BiTlLi2I4Br2 (P1) by HSE -> theoretical minimum direct band gap 3.196 eV
wurtzite ZnSe, +5.4% shear, axes [11-20] and [1-100] by TPSS -> theoretical minimum direct band gap 1.357 eV; vs experiment: unstrained ZnSe (wurtzite, P63mc): band gap = 2.8 eV (0 K, direct)
Ba2Nb2O7 (C2/m), at 8 GPa by AM05 -> theoretical minimum direct band gap 3.252 eV
InSc3Cd2O8 (R-3m), -1.2% biaxial strain parallel to (0001) by revM11 -> theoretical minimum direct band gap 9.738 eV
BiSb3Se6 (Cm) by DFT-LDA (remark: doubtful: the gap is so narrow that the bands may be crossed or inverted) -> theoretical minimum direct band gap 0.025 eV
ordered Cd0.75Hg0.25Se (P3m1) by RS-DDH -> theoretical minimum direct band gap 0.907 eV
InGa2Al2P5 (I-4m2) by HSE -> theoretical minimum direct band gap 2.081 eV
chalcopyrite ZnSiSb2, +1% biaxial strain parallel to (100) by DD-RSH-CAM -> theoretical minimum direct band gap 1.124 eV
AlGa2N3 (P3m1), 20 GPa by WC -> theoretical minimum direct band gap 2.805 eV; vs experiment: AlGa2N3 (alloy, P63mc): band gap = 4.09 eV (film, photoluminescence peak)
CaH4S2Br2 (C2/m) by HSE -> theoretical minimum direct band gap 5.394 eV
ZnPb3S4 (P4/mmm), in the Pb3SnS4 lattice by HISS -> theoretical minimum direct band gap 1.134 eV
Al7P3As3Sb (R3m), in the Ga7P3As3Sb lattice by DFT-LDA -> theoretical minimum direct band gap 0.692 eV
famatinite-type Cu3AsSe4, uniaxial strain ∥ [001]: +1.6%, transverse dimensions constant by HISS (remark: doubtful) -> theoretical minimum direct band gap 0.940 eV; vs experiment: unstrained Cu3AsSe4 (I-42m): band gap = 0.88 eV (298 K)
Sc4GeO8 (C2/m) by HSE -> theoretical minimum direct band gap 5.386 eV
Cd3HgSe2Te2 (Amm2), in the PbCd3Se2Te2 lattice by MS0 -> theoretical minimum direct band gap 0.289 eV
ZrMg2S3O (Cm) by HSE -> theoretical minimum direct band gap 3.342 eV
ScLuSe2BrCl (Pmm2) by rVV10 -> theoretical minimum direct band gap 1.558 eV
OsNbSb (F-43m) by GAM -> theoretical minimum direct band gap 1.371 eV
AlGa4P4As (Imm2) by TPSSh -> theoretical minimum direct band gap 2.075 eV
ZrHfBa2O6 (Fm-3m), 20 GPa by HSE -> theoretical minimum direct band gap 5.139 eV
1T-ZrS2 by DFT-LDA -> theoretical minimum direct band gap 1.389 eV
NaRbBi2Te4 (C2) by M06-HF -> theoretical minimum direct band gap 6.251 eV
AlGa2PAs2 (Imm2) by PBEsol+D3(BJ) -> theoretical minimum direct band gap 1.102 eV
NaRbGe2H6 (Pm) by SCAN0 -> theoretical minimum direct band gap 3.812 eV